Computed values

Compound  Case  expt.  Method  Cell volume per atom [A^3/atom]
wurtzite zinc oxide  (0001) in-plane biaxial strain of -3%  unstrained ZnO (P63mc): volume = 11.90 Å³/atom (293 K, diffraction)  Tersoff (force field)  11.4